PET-OMAD-S (machine-learned potential) predicts that Zn2STe (P-4m2, no. 115) (-1% equibiaxial strain in (001)) has a volume of 23.2 Å³ per atom.
DFT (PBE) gives V2Se5 (I4/mmm, no. 139) (under an applied pressure of 6 GPa) a volume of 27.8 Å³ per atom.
When unstrained Tm (P63/mmc) is measured, the volume is 30.10 Å³/atom (diffraction). DFT (PBEsol) predicts that hcp Tm (uniaxial [11-20] strain of -3%) has a volume of 30.5 Å³ per atom.
DFT (PBE) gives CsLiCrO4 (F-43m, no. 216) (+1.5% equibiaxial strain in (111)) a volume of 20.3 Å³ per atom.
DFT (PBEsol) predicts that KBiHf2O6 (I-42m, no. 121) has a volume of 13.4 Å³ per atom.
Experimentally, GeTe (Fm-3m) has a volume of 27.27 Å³/atom (diffraction). DFT (PBE) predicts that cubic GeTe has a volume of 27.6 Å³ per atom.
rev-vdW-DF2 predicts that MgCu3O4 (P4mm, no. 99) has a volume of 12.3 Å³ per atom.
DFT (PBEsol) gives In3AlP4 (I-42m, no. 121) a volume of 23.9 Å³ per atom.